First-principles data

Task: estimate the WC result for Na$_2$PdC$_2$ (P$\bar{3}$m1) (biaxial ε$_∥$ = -1.2%, (0001) plane).
Answer: volume per atom 17.7 Å³ per atom

Task: estimate the WC result for LaNbO4 (P-4m2).
Answer: volume per atom 12.4 Å³ per atom
Measurements on LaNbO4 (C2/c) find a volume of 13.85 Å³/atom (diffraction).

Q: What does r2SCAN give for AlTaO$_4$ (aluminum tantalate) (Cmc2$_1$) (biaxial ε$_∥$ = +0.75%, (001) plane)?
A: The volume per atom is 11.9 Å³ per atom.
Experiment gives unstrained AlTaO4 (C2/m) a volume of 11.73 Å³/atom (diffraction).

Task: estimate the GFN1-xTB (tight binding) result for Pb2SeTe (P4/mmm).
Answer: volume per atom 28.3 Å³ per atom

Task: estimate the r2SCAN result for Ni$_2$Ge (dinickel germanide) (P6$_3$/mmc) (at 6 gigapascals).
Answer: volume per atom 11.2 Å³ per atom

Q: What does GFN1-xTB (tight binding) give for W$_4$Se$_7$Te (Pm) (biaxial ε$_∥$ = -1.6%, (001) plane) (remark: doubtful: it relaxed to a cell whose proportions differ from the given one's by over 8%)?
A: The volume per atom is 18.4 Å³ per atom.

Q: What does CHGNet 0.3.0 (machine-learned potential) give for GeSi$_2$O$_6$ (C222)?
A: The volume per atom is 14.9 Å³ per atom.

Task: estimate the vdW-DF-C09 result for SiSn (Pmma).
Answer: volume per atom 27.3 Å³ per atom